Relaxed structures from a DFT study of interstitial Cr in MgF2 (P42/mnm)

They can include metastable forms and reference structures, such as a clean host or a free molecule. Learned potentials proposed many of the starting structures, and made any amorphous part.

A periodic cell (CrF52Mg26, charge +6), relaxed in DD-RSH-CAM with forces of up to 0.20 eV/Å left:
79
Lattice="9.2388 0 -3.0447 0 4.6194 -9.1341 4.6194 9.2388 0" pbc="T T T"
F 10.485 13.108 -10.807
F 10.17 8.43 -10.688
Mg 11.556 11.27 -10.695
Mg 6.936 7.234 -10.591
F 8.327 10.042 -10.608
F 7.942 5.405 -10.423
F 8.055 12.421 -9.494
F 10.652 6.06 -9.221
Mg 4.512 9.233 -9.21
F 5.969 10.688 -9.249
Mg 6.493 4.628 -9.115
Mg 9.336 4.686 -9.059
F 3.206 7.793 -9.091
F 7.958 7.918 -9.091
Mg 9.393 9.22 -9.092
F 10.649 10.698 -9.114
F 12.438 12.47 -9.149
F 1.528 5.921 -9.013
F 5.987 6.394 -9.049
Cr 2.402 4.33 -8.826
F 0.921 4.096 -8.023
F 3.372 5.356 -7.857
F 8.107 5.424 -7.752
F 5.674 3.852 -7.585
Mg 7.081 7.14 -7.565
F 10.315 8.335 -7.591
F 5.814 8.699 -7.573
F 3.732 9.989 -7.564
F 12.902 10.12 -7.582
Mg 6.728 10.409 -7.575
Mg 2.293 7.213 -7.495
F 8.501 10.048 -7.546
Mg 11.537 11.448 -7.535
F 7.401 12.517 -7.487
F 6.027 6.284 -6.17
F 7.84 3.219 -6.12
Mg 9.174 4.638 -6.08
F 10.553 6.03 -6.147
Mg 4.986 4.759 -6.02
F 3.355 7.733 -6.045
F 7.987 7.883 -6.025
Mg 4.587 9.201 -5.96
Mg 9.437 9.197 -6.014
F 10.645 10.69 -6.012
F 5.958 10.7 -5.932
F 3.662 5.352 -4.743
Mg 6.955 2.439 -4.587
F 0.941 3.729 -4.568
F 5.523 3.704 -4.57
F 10.077 3.764 -4.557
F 8.23 5.531 -4.582
Mg 11.499 6.745 -4.605
Mg 6.932 7.032 -4.587
Mg 2.373 6.865 -4.534
F 5.553 8.443 -4.451
F 8.292 10.091 -4.496
F 12.779 10.076 -4.513
F 10.393 8.462 -4.352
Mg 2.142 2.134 -4.337
F 5.873 6.028 -3.211
Mg 4.511 4.565 -3.113
Mg 9.172 4.647 -3.075
F 10.552 5.998 -3.063
F 6.027 1.421 -2.956
F 3.212 3.06 -3.008
F 7.854 3.197 -3.031
F 12.507 7.522 -3.038
F 3.279 7.725 -2.965
F 7.805 7.755 -2.966
Mg 9.112 9.158 -3.02
Mg 4.451 9.282 -3.01
Mg 11.975 9.274 -3.021
F 1.314 1.346 -2.799
Mg 6.883 6.533 -1.743
F 5.54 3.878 -1.559
F 3.578 5.361 -1.59
Mg 2.212 2.504 -1.484
F 3.3 0.631 -0.991
F 6.05 8.504 -1.031

A periodic cell (CrF52Mg26, charge +5, net moment 1 μB), relaxed in DD-RSH-CAM with forces of up to 0.29 eV/Å left:
79
Lattice="9.2388 0 -3.0447 0 4.6194 -9.1341 4.6194 9.2388 0" pbc="T T T"
F 10.457 13.11 -10.779
F 10.216 8.416 -10.655
Mg 11.449 11.296 -10.719
Mg 6.916 7.221 -10.582
F 8.323 10.009 -10.637
F 7.958 5.375 -10.462
Mg 9.407 4.688 -9.206
F 10.652 6.14 -9.213
F 3.256 7.791 -9.159
Mg 4.605 9.243 -9.184
F 12.425 12.393 -9.188
Cr 2.298 4.582 -9.129
F 1.399 6.112 -9.142
F 5.968 6.334 -9.092
F 7.929 7.846 -9.071
Mg 9.31 9.189 -9.077
F 6.01 10.641 -9.104
F 10.626 10.64 -9.106
F 7.845 12.314 -9.124
Mg 6.542 4.591 -9.05
F 3.33 5.335 -7.874
F 1.272 3.886 -7.812
F 8.102 5.372 -7.817
F 3.596 10.023 -7.684
F 5.703 3.75 -7.59
F 5.558 8.494 -7.568
F 12.964 10.056 -7.58
Mg 6.937 7.135 -7.547
Mg 2.383 7.185 -7.531
F 10.267 8.366 -7.54
F 8.382 9.999 -7.543
Mg 6.987 11.234 -7.52
Mg 11.531 11.386 -7.541
F 3.245 3.121 -6.162
Mg 9.238 4.554 -6.174
Mg 4.505 9.37 -6.184
F 7.907 3.101 -6.139
Mg 4.632 4.562 -6.136
F 5.968 6.103 -6.13
F 10.571 6.051 -6.149
F 3.359 7.827 -6.017
F 7.924 7.758 -5.977
Mg 9.319 9.203 -6.004
F 5.957 10.628 -6.019
F 10.627 10.66 -5.996
F 0.946 3.761 -4.661
F 3.664 5.489 -4.666
Mg 2.328 2.318 -4.585
Mg 6.894 2.501 -4.587
F 10.156 3.744 -4.614
F 5.533 3.805 -4.598
F 8.314 5.307 -4.622
Mg 7.087 6.663 -4.605
Mg 11.521 6.76 -4.613
Mg 2.345 6.933 -4.542
F 5.643 8.345 -4.459
F 8.255 10.031 -4.505
F 8.101 0.927 -4.416
F 10.363 8.477 -4.323
F 3.279 3.151 -3.11
Mg 9.243 4.547 -3.059
Mg 4.555 4.651 -3.121
F 10.507 6.005 -3.109
F 5.93 6.079 -3.149
F 1.353 1.404 -3.005
F 7.851 3.176 -3.02
F 12.453 7.556 -3.046
F 7.832 7.672 -3.012
F 3.34 7.827 -2.968
Mg 9.028 9.179 -2.966
Mg 11.866 9.283 -3.005
F 5.96 1.453 -2.937
Mg 4.417 9.469 -2.825
Mg 2.319 2.53 -1.611
F 5.565 3.897 -1.583
F 3.632 5.413 -1.579
Mg 6.898 6.599 -1.592
F 3.321 0.686 -1.326
F 5.892 8.483 -1.263

A periodic cell (CrF52Mg26, charge +4, net moment 2 μB), relaxed in DD-RSH-CAM with forces of up to 0.42 eV/Å left:
79
Lattice="9.2388 0 -3.0447 0 4.6194 -9.1341 4.6194 9.2388 0" pbc="T T T"
F 10.483 13.099 -10.793
F 10.172 8.435 -10.686
Mg 11.536 11.251 -10.694
Mg 6.936 7.203 -10.606
F 8.299 10.018 -10.614
F 7.989 5.355 -10.506
Mg 9.412 4.663 -9.197
F 10.629 6.135 -9.219
F 3.218 7.809 -9.158
F 12.44 12.402 -9.191
Cr 2.309 4.599 -9.126
Mg 6.533 4.572 -9.08
F 1.387 6.128 -9.147
F 5.983 6.314 -9.127
F 7.94 7.832 -9.09
Mg 4.616 9.227 -9.127
Mg 9.311 9.194 -9.082
F 6.014 10.643 -9.096
F 10.616 10.655 -9.115
F 7.854 12.321 -9.109
F 3.323 5.358 -7.868
F 1.28 3.898 -7.807
F 8.087 5.375 -7.838
F 5.695 3.744 -7.614
Mg 6.956 7.1 -7.555
F 10.26 8.36 -7.557
F 5.607 8.455 -7.579
F 3.673 9.972 -7.569
F 8.385 10.012 -7.555
F 12.929 10.073 -7.591
Mg 2.339 7.21 -7.535
Mg 6.989 11.247 -7.511
Mg 11.543 11.374 -7.542
F 7.863 3.172 -6.151
Mg 9.153 4.64 -6.154
F 5.949 6.08 -6.175
F 3.25 3.131 -6.15
Mg 4.661 4.549 -6.107
F 10.544 6.053 -6.147
F 3.317 7.789 -6.037
F 7.928 7.781 -6.018
Mg 4.665 9.202 -6.02
Mg 9.318 9.195 -6.011
F 5.964 10.674 -6.033
F 10.609 10.662 -6.014
Mg 2.307 2.298 -4.56
Mg 6.928 2.46 -4.623
F 0.926 3.78 -4.623
F 5.543 3.762 -4.575
F 10.086 3.822 -4.609
F 3.663 5.46 -4.647
F 8.211 5.474 -4.609
Mg 11.515 6.734 -4.61
Mg 6.869 6.907 -4.582
F 12.777 10.091 -4.551
Mg 2.364 6.927 -4.538
F 5.57 8.375 -4.474
F 8.307 10.054 -4.496
F 10.384 8.459 -4.327
F 3.27 3.161 -3.089
F 7.858 3.178 -3.05
Mg 4.568 4.633 -3.1
Mg 9.16 4.641 -3.083
F 5.917 6.046 -3.082
F 10.532 6.002 -3.075
Mg 11.939 9.261 -3.085
F 6.031 1.432 -2.974
F 1.363 1.465 -2.97
F 12.489 7.52 -3.038
Mg 9.059 9.17 -2.966
Mg 4.571 9.285 -3.015
F 7.842 7.699 -2.946
F 3.283 7.755 -2.946
Mg 2.246 2.59 -1.612
F 5.56 3.862 -1.552
Mg 6.895 6.626 -1.583
F 3.625 5.379 -1.542
F 3.329 0.698 -1.311
F 5.909 8.479 -1.254

A periodic cell (CrF52Mg26, charge +3, net moment 3 μB), relaxed in DD-RSH-CAM with forces of up to 0.26 eV/Å left:
79
Lattice="9.2388 0 -3.0447 0 4.6194 -9.1341 4.6194 9.2388 0" pbc="T T T"
F 10.485 13.095 -10.784
F 10.193 8.45 -10.665
Mg 11.533 11.252 -10.693
Mg 6.939 7.202 -10.606
F 8.28 10.005 -10.634
F 7.986 5.359 -10.515
Mg 9.445 4.63 -9.246
F 10.593 6.154 -9.183
F 12.453 12.389 -9.192
Cr 2.304 4.614 -9.126
Mg 6.544 4.565 -9.072
F 1.39 6.216 -9.124
F 5.993 6.314 -9.126
F 3.256 7.835 -9.149
F 7.944 7.833 -9.089
Mg 4.617 9.227 -9.127
Mg 9.293 9.216 -9.085
F 5.978 10.62 -9.105
F 10.616 10.661 -9.107
F 7.837 12.242 -9.13
F 8.1 5.366 -7.844
F 1.231 3.838 -7.734
F 3.378 5.386 -7.748
F 5.712 3.733 -7.608
Mg 2.338 7.15 -7.563
Mg 6.961 7.092 -7.553
F 5.608 8.444 -7.571
F 3.685 9.99 -7.555
F 10.248 8.386 -7.548
F 8.351 10.011 -7.547
F 12.95 10.049 -7.55
Mg 6.965 11.3 -7.543
Mg 11.564 11.361 -7.537
Mg 4.591 4.6 -6.176
Mg 9.174 4.624 -6.161
F 5.957 6.086 -6.173
F 3.257 3.115 -6.126
F 7.877 3.161 -6.148
F 10.53 6.069 -6.15
F 3.302 7.795 -6.047
F 7.942 7.765 -6.015
Mg 4.668 9.193 -6.008
Mg 9.299 9.21 -6.004
F 5.97 10.666 -6.036
F 10.595 10.673 -6.018
Mg 2.307 2.298 -4.56
Mg 6.908 2.473 -4.628
F 0.928 3.78 -4.629
F 5.522 3.785 -4.614
F 10.121 3.823 -4.619
F 8.224 5.448 -4.617
F 3.645 5.477 -4.644
Mg 11.511 6.742 -4.612
Mg 6.885 6.886 -4.573
F 12.759 10.101 -4.558
Mg 2.348 6.948 -4.547
F 5.588 8.357 -4.476
F 8.305 10.054 -4.492
F 10.373 8.468 -4.321
F 3.263 3.167 -3.083
F 7.855 3.174 -3.058
Mg 4.565 4.64 -3.113
Mg 9.18 4.618 -3.08
F 5.931 6.038 -3.075
F 10.528 6.001 -3.076
Mg 11.929 9.27 -3.093
F 6.019 1.445 -2.973
F 1.357 1.48 -2.994
F 12.479 7.519 -3.039
F 7.879 7.68 -2.981
F 3.276 7.748 -2.948
Mg 4.643 9.234 -2.943
Mg 9.027 9.204 -2.921
Mg 2.267 2.533 -1.575
F 5.548 3.844 -1.565
Mg 6.894 6.682 -1.56
F 3.625 5.391 -1.55
F 3.383 0.756 -1.387
F 5.857 8.447 -1.371

A periodic cell (CrF52Mg26, charge +2, net moment 4 μB), relaxed in DD-RSH-CAM with forces of up to 0.12 eV/Å left:
79
Lattice="9.2388 0 -3.0447 0 4.6194 -9.1341 4.6194 9.2388 0" pbc="T T T"
Mg 6.932 7.034 -10.655
F 8.303 10.072 -10.654
F 10.199 12.952 -10.699
F 8.258 5.532 -10.6
F 10.153 8.411 -10.645
Mg 11.524 11.45 -10.644
F 10.665 6.047 -9.198
F 12.436 12.461 -9.157
Cr 2.299 4.623 -9.127
Mg 5.043 4.604 -9.142
Mg 9.231 4.649 -9.103
F 6.082 6.127 -9.127
F 1.25 6.198 -9.128
F 3.196 7.827 -9.128
F 7.858 7.866 -9.129
Mg 4.609 9.242 -9.127
Mg 9.254 9.235 -9.103
F 6.022 10.657 -9.126
F 10.615 10.668 -9.101
F 7.968 12.287 -9.127
F 3.641 5.452 -7.777
F 0.912 3.772 -7.734
F 5.586 3.74 -7.569
F 8.317 5.543 -7.62
Mg 6.97 6.999 -7.588
F 10.176 8.329 -7.604
F 5.543 8.383 -7.607
F 3.694 10.093 -7.592
F 8.329 10.068 -7.576
F 12.957 10.136 -7.599
Mg 11.584 11.522 -7.586
Mg 2.306 7.137 -7.53
Mg 6.923 11.339 -7.532
F 3.177 3.198 -6.157
F 7.831 3.211 -6.08
Mg 4.615 4.607 -6.072
Mg 9.184 4.65 -6.101
F 10.613 6.025 -6.107
F 5.97 6.065 -6.125
F 7.843 7.839 -6.058
Mg 4.629 9.224 -6.056
Mg 9.273 9.215 -6.064
F 10.626 10.653 -6.085
F 3.253 7.83 -6.042
F 5.99 10.637 -6.04
Mg 2.299 2.313 -4.56
Mg 6.873 2.343 -4.578
F 0.894 3.726 -4.574
F 5.499 3.729 -4.566
F 10.128 3.796 -4.589
F 3.682 5.504 -4.596
F 8.28 5.535 -4.561
Mg 6.904 6.944 -4.584
Mg 11.486 6.865 -4.577
F 12.871 10.124 -4.596
Mg 2.314 6.92 -4.536
F 10.14 8.321 -4.545
F 5.536 8.361 -4.524
F 8.323 10.139 -4.547
F 3.228 3.228 -3.08
F 7.841 3.196 -3.064
Mg 4.589 4.64 -3.064
Mg 9.203 4.63 -3.062
F 5.965 6.035 -3.078
Mg 9.226 9.216 -3.062
F 1.421 1.428 -2.963
F 6.02 1.403 -3.008
F 10.599 5.998 -3.036
F 12.375 7.737 -3.038
F 3.248 7.8 -2.995
F 7.792 7.818 -2.967
Mg 4.603 9.258 -3.048
Mg 13.414 9.26 -3.023
Mg 2.295 2.526 -1.588
Mg 6.912 6.728 -1.591
F 5.524 3.772 -1.528
F 3.674 5.482 -1.513
F 3.686 0.854 -1.387
F 5.577 8.412 -1.343

A periodic cell (CrF52Mg26, charge +1, net moment 5 μB), relaxed in DD-RSH-CAM:
79
Lattice="9.2388 0 -3.0447 0 4.6194 -9.1341 4.6194 9.2388 0" pbc="T T T"
Mg 6.939 7.004 -10.663
F 8.299 10.072 -10.675
F 10.184 12.964 -10.672
F 8.273 5.52 -10.627
F 10.158 8.412 -10.624
Mg 11.518 11.48 -10.637
F 10.659 6.031 -9.184
Cr 2.299 4.622 -9.127
Mg 4.939 4.633 -9.124
Mg 9.226 4.62 -9.12
F 6.108 6.087 -9.125
F 1.199 6.307 -9.133
F 3.202 7.854 -9.131
F 7.843 7.867 -9.13
Mg 4.609 9.242 -9.127
Mg 9.233 9.251 -9.108
F 6.016 10.63 -9.124
F 10.627 10.649 -9.101
F 8.02 12.177 -9.121
F 12.415 12.458 -9.133
F 5.578 3.739 -7.573
F 8.334 5.543 -7.623
F 3.78 5.577 -7.639
Mg 11.535 6.923 -7.6
Mg 6.966 6.982 -7.585
Mg 2.306 7.085 -7.558
F 10.145 8.325 -7.604
F 5.526 8.356 -7.603
F 3.706 10.123 -7.594
F 8.315 10.069 -7.561
F 12.963 10.143 -7.595
Mg 6.92 11.395 -7.555
Mg 11.569 11.528 -7.59
F 5.435 12.905 -7.634
F 3.178 3.212 -6.134
F 7.824 3.218 -6.079
Mg 4.618 4.636 -6.079
Mg 9.197 4.643 -6.102
F 6.026 6.048 -6.093
F 10.618 6.022 -6.108
F 7.839 7.843 -6.057
F 3.216 7.857 -6.051
Mg 4.621 9.229 -6.062
Mg 9.259 9.221 -6.063
F 10.632 10.647 -6.086
F 6.015 10.617 -6.047
Mg 2.299 2.313 -4.56
Mg 6.888 2.336 -4.575
F 0.884 3.712 -4.57
F 5.494 3.722 -4.57
F 10.142 3.795 -4.605
F 3.7 5.528 -4.579
F 8.312 5.539 -4.561
Mg 6.922 6.941 -4.565
Mg 11.491 6.883 -4.58
F 12.879 10.125 -4.592
F 5.518 8.336 -4.541
F 10.122 8.321 -4.542
F 8.334 10.153 -4.55
F 3.202 3.247 -3.073
F 7.83 3.215 -3.064
Mg 4.596 4.635 -3.059
Mg 9.224 4.613 -3.057
F 6.002 6.007 -3.069
F 1.42 1.413 -2.986
F 6.042 1.406 -3.032
F 10.614 5.998 -3.034
F 3.192 7.816 -3.028
F 7.798 7.833 -2.981
F 12.349 7.777 -3.04
Mg 4.6 9.228 -3.042
Mg 9.231 9.245 -3.045
Mg 13.518 9.232 -3.041
Mg 2.298 2.469 -1.566
Mg 6.912 6.779 -1.562
F 3.783 0.96 -1.487
F 5.512 3.742 -1.526
F 3.692 5.509 -1.517
F 5.438 8.288 -1.481

A periodic cell (CrF52Mg26, net moment 4 μB), relaxed in DD-RSH-CAM:
79
Lattice="9.2388 0 -3.0447 0 4.6194 -9.1341 4.6194 9.2388 0" pbc="T T T"
F 9.598 5.905 -11.947
F 8.385 10.08 -10.657
F 10.202 8.311 -10.65
Mg 11.517 11.491 -10.619
F 10.138 12.95 -10.628
Mg 6.863 7.06 -10.543
F 7.931 5.431 -10.33
F 10.67 6.021 -9.151
Mg 9.248 4.602 -9.105
Cr 1.736 4.664 -9.118
Mg 4.629 4.885 -9.134
F 7.865 7.874 -9.091
F 3.269 8.032 -9.117
Mg 9.308 9.188 -9.132
Mg 4.664 9.313 -9.092
F 6.104 10.61 -9.118
F 10.652 10.606 -9.122
F 12.462 12.397 -9.126
F 7.733 12.466 -9.139
F 5.982 6.224 -9.018
F 5.521 3.747 -7.679
F 8.39 5.539 -7.581
Mg 2.469 6.969 -7.628
F 10.177 8.315 -7.595
F 5.586 8.397 -7.562
F 8.381 10.11 -7.622
F 12.985 10.144 -7.611
F 3.765 10.192 -7.577
Mg 11.555 11.556 -7.642
Mg 6.988 6.955 -7.54
Mg 6.962 11.42 -7.519
F 3.964 5.696 -7.375
F 5.562 12.804 -7.443
F 3.285 3.17 -6.083
F 7.818 3.275 -6.142
Mg 4.707 4.594 -6.06
Mg 9.294 4.592 -6.087
F 10.687 5.978 -6.11
F 3.221 7.894 -6.059
Mg 4.647 9.244 -6.059
Mg 9.295 9.243 -6.099
F 10.604 10.719 -6.139
F 6.165 5.973 -6.037
F 7.901 7.844 -6.049
F 6.103 10.574 -6.015
F 12.789 10.13 -4.837
Mg 6.927 2.416 -4.675
F 0.926 3.691 -4.561
F 10.181 3.658 -4.58
F 3.763 5.533 -4.569
Mg 2.341 6.909 -4.593
Mg 6.999 6.904 -4.562
Mg 11.549 6.852 -4.607
F 5.563 8.284 -4.584
F 10.201 8.306 -4.59
F 8.428 10.135 -4.568
Mg 2.358 2.31 -4.543
F 5.524 3.697 -4.533
F 8.41 5.486 -4.546
F 6.324 1.243 -3.153
F 1.498 1.362 -3.077
F 3.228 3.292 -3.079
Mg 9.307 4.526 -3.053
F 6.105 5.935 -3.098
F 3.222 7.79 -3.063
Mg 4.682 9.195 -3.079
Mg 9.281 9.159 -3.088
Mg 8.027 0.371 -3.029
F 7.792 3.197 -3.029
Mg 4.612 4.665 -3.047
F 10.661 5.976 -3.044
F 7.897 7.781 -3.036
F 12.327 7.8 -3.041
F 4.231 1.218 -1.798
F 5.55 8.136 -1.687
Mg 6.958 6.779 -1.585
Mg 2.544 2.291 -1.519
F 5.531 3.792 -1.525
F 3.775 5.577 -1.516

A periodic cell (CrF52Mg26, charge -1, net moment 5 μB), relaxed in DD-RSH-CAM:
79
Lattice="9.2388 0 -3.0447 0 4.6194 -9.1341 4.6194 9.2388 0" pbc="T T T"
F 9.896 6.059 -11.584
F 8.355 10.047 -10.674
Mg 6.597 6.915 -10.585
F 10.19 8.384 -10.597
Mg 11.497 11.532 -10.616
F 10.143 12.996 -10.607
F 7.917 5.443 -10.294
Cr 1.906 4.742 -9.651
Mg 9.236 4.611 -9.103
F 7.769 7.83 -9.12
F 3.226 7.997 -9.067
Mg 9.21 9.194 -9.109
Mg 4.612 9.342 -9.074
F 10.601 10.636 -9.107
F 6.024 10.655 -9.111
F 12.444 12.393 -9.102
Mg 4.566 4.672 -9.035
F 10.62 6.034 -9.048
F 7.921 12.198 -9.041
F 5.893 6.098 -8.932
F 5.533 3.71 -7.573
Mg 2.258 6.887 -7.618
Mg 6.956 6.933 -7.565
F 10.138 8.326 -7.59
F 5.542 8.383 -7.58
F 8.313 10.063 -7.562
F 12.942 10.102 -7.636
F 3.714 10.199 -7.566
Mg 6.909 11.487 -7.554
Mg 11.547 11.524 -7.622
F 0.924 3.654 -7.48
F 8.358 5.518 -7.549
F 3.716 5.53 -7.37
F 3.263 3.163 -6.07
F 7.846 3.229 -6.133
Mg 9.311 4.578 -6.075
F 6.091 5.98 -6.052
F 10.672 6.01 -6.088
F 3.188 7.849 -6.087
F 7.87 7.814 -6.066
Mg 4.606 9.216 -6.088
Mg 9.263 9.227 -6.065
F 6.037 10.595 -6.064
F 10.662 10.649 -6.099
Mg 4.66 4.591 -6.026
F 13.083 10.194 -4.758
Mg 2.321 2.318 -4.597
Mg 6.995 2.356 -4.648
F 0.909 3.706 -4.577
F 10.202 3.685 -4.563
F 8.384 5.452 -4.562
Mg 2.323 6.938 -4.567
Mg 6.994 6.885 -4.576
Mg 11.528 6.919 -4.571
F 5.538 8.261 -4.629
F 10.127 8.293 -4.561
F 8.398 10.15 -4.563
F 5.542 3.668 -4.527
F 3.778 5.575 -4.548
F 6.576 1.051 -3.274
F 3.183 3.394 -3.164
F 6.065 10.611 -3.222
F 6.124 5.92 -3.117
F 7.923 7.729 -3.084
F 3.179 7.852 -3.053
Mg 4.703 9.199 -3.124
F 7.79 3.157 -3.018
Mg 9.292 4.514 -3.044
Mg 4.637 4.693 -3.041
F 10.645 6.014 -3.027
F 12.374 7.854 -3.019
Mg 9.237 9.243 -3.003
Mg 8.374 0.413 -2.931
F 4.742 1.737 -2.094
F 5.508 8.03 -1.799
Mg 2.829 2.35 -1.59
Mg 6.994 6.778 -1.569
F 5.55 3.929 -1.467
F 3.713 5.582 -1.517

A periodic cell (CrF52Mg26, charge -2, net moment 4 μB), relaxed in DD-RSH-CAM:
79
Lattice="9.2388 0 -3.0447 0 4.6194 -9.1341 4.6194 9.2388 0" pbc="T T T"
F 7.974 9.899 -10.876
F 10.435 13.005 -10.943
F 8.39 5.538 -10.738
Mg 6.99 6.963 -10.679
Mg 11.606 11.442 -10.707
F 10.045 8.558 -10.625
F 9.019 11.495 -9.602
F 6.326 5.957 -9.169
Mg 4.648 9.214 -9.182
Mg 9.102 9.567 -9.154
Mg 5.414 4.015 -9.076
Mg 9.092 4.725 -9.096
F 10.447 6.175 -9.092
F 1.337 6.315 -9.117
F 7.82 7.927 -9.112
F 3.154 7.966 -9.125
F 6.073 10.475 -9.102
Mg 4.727 13.607 -9.129
F 7.473 3.386 -9.047
F 11.007 10.457 -9.047
Cr 2.948 4.786 -8.928
Mg 6.918 6.965 -7.61
Mg 11.46 6.988 -7.621
F 5.467 8.274 -7.611
F 10.036 8.387 -7.598
F 3.778 10.128 -7.642
F 13.102 10.184 -7.587
Mg 6.793 11.662 -7.586
F 8.3 5.561 -7.528
Mg 2.155 7.226 -7.52
F 8.274 10.204 -7.479
Mg 11.664 11.393 -7.48
F 5.06 12.671 -7.28
F 5.732 3.493 -7.23
F 3.489 5.958 -7.176
Mg 4.522 4.67 -6.161
Mg 9.208 4.633 -6.085
F 6.013 6.036 -6.09
F 10.595 6.044 -6.098
F 7.782 7.848 -6.06
F 12.336 7.886 -6.129
Mg 4.638 9.226 -6.098
Mg 9.192 9.235 -6.068
F 7.944 3.113 -5.998
F 3.118 3.268 -5.975
F 3.072 8.064 -5.983
F 10.738 10.496 -6.009
F 6.03 10.588 -6.042
Mg 2.253 2.32 -4.554
F 0.789 3.736 -4.57
F 5.493 3.702 -4.563
F 10.127 3.824 -4.578
F 8.292 5.537 -4.61
F 3.659 5.59 -4.55
Mg 11.521 6.931 -4.598
F 5.499 8.323 -4.588
F 10.095 8.315 -4.565
F 8.318 10.171 -4.566
Mg 6.925 2.264 -4.543
Mg 6.882 6.925 -4.542
F 12.984 10.064 -4.515
F 6.021 1.437 -3.053
F 7.871 3.15 -3.111
F 3.103 3.352 -3.104
Mg 9.14 4.647 -3.085
Mg 4.609 4.652 -3.095
F 5.97 6.015 -3.124
F 10.613 5.999 -3.07
F 12.504 7.696 -3.107
F 7.843 7.829 -3.062
F 1.33 1.478 -3.036
Mg 4.599 9.226 -3.045
Mg 9.21 9.289 -3.026
F 3.605 1.145 -1.794
F 5.343 8.126 -1.747
Mg 2.268 2.474 -1.565
F 5.479 3.66 -1.566
F 3.689 5.51 -1.555
Mg 7.025 7.008 -1.389

A periodic cell (CrF52Mg26, charge +6, net moment 4 μB), relaxed in DD-RSH-CAM with forces of up to 0.10 eV/Å left:
79
Lattice="9.2388 0 -3.0447 0 4.6194 -9.1341 4.6194 9.2388 0" pbc="T T T"
F 10.476 13.086 -10.787
F 8.27 10.034 -10.747
Mg 11.51 11.258 -10.7
Mg 6.962 7.196 -10.599
F 10.202 8.419 -10.552
F 7.996 5.367 -10.512
Mg 9.43 4.674 -9.299
F 10.678 6.134 -9.153
Mg 9.138 9.374 -9.2
F 12.428 12.396 -9.202
Cr 2.306 4.606 -9.127
Mg 6.552 4.588 -9.1
F 1.389 6.133 -9.12
F 6.018 6.337 -9.107
F 3.187 7.838 -9.149
F 7.989 7.857 -9.057
Mg 4.616 9.227 -9.127
F 6.045 10.616 -9.105
F 10.566 10.647 -9.102
F 7.845 12.32 -9.137
F 3.329 5.346 -7.865
F 1.287 3.885 -7.808
F 8.16 5.363 -7.839
F 5.718 3.762 -7.629
F 3.633 9.971 -7.586
F 12.835 10.099 -7.593
Mg 11.526 11.441 -7.557
Mg 6.945 7.105 -7.542
Mg 2.399 7.189 -7.504
F 10.324 8.311 -7.521
F 5.593 8.456 -7.545
F 8.409 9.97 -7.514
Mg 6.984 11.25 -7.519
Mg 9.302 4.479 -6.365
F 3.325 3.047 -6.155
F 10.524 6.038 -6.203
F 7.874 3.206 -6.119
Mg 4.724 4.47 -6.117
F 6.003 6.089 -6.114
F 3.331 7.775 -5.972
F 7.948 7.796 -5.962
Mg 4.601 9.283 -6.041
F 10.598 10.629 -6.046
F 5.982 10.661 -6.037
Mg 9.169 9.355 -5.801
F 0.999 3.751 -4.774
F 10.063 3.865 -4.651
F 3.76 5.312 -4.662
Mg 2.307 2.298 -4.56
Mg 6.946 2.393 -4.607
F 5.638 3.735 -4.571
F 8.147 5.523 -4.643
Mg 11.526 6.729 -4.623
Mg 6.662 7.135 -4.577
Mg 2.571 6.699 -4.543
F 5.473 8.522 -4.458
F 12.754 10.072 -4.535
F 10.311 8.471 -4.326
F 8.234 10.083 -4.347
F 3.252 3.174 -3.084
F 7.906 3.186 -3.063
Mg 4.632 4.552 -3.079
F 10.482 5.976 -3.107
F 5.902 6.059 -3.147
F 12.454 7.497 -3.058
Mg 11.921 9.246 -3.064
F 6.043 1.437 -2.963
F 1.288 1.549 -2.965
Mg 9.334 4.46 -2.965
F 3.23 7.745 -3.006
F 7.794 7.7 -3.011
Mg 4.51 9.364 -3.002
Mg 9.043 9.16 -2.866
Mg 2.25 2.586 -1.603
F 3.64 5.378 -1.575
Mg 6.835 6.645 -1.616
F 5.6 3.863 -1.534
F 3.324 0.711 -1.313
F 5.903 8.489 -1.258
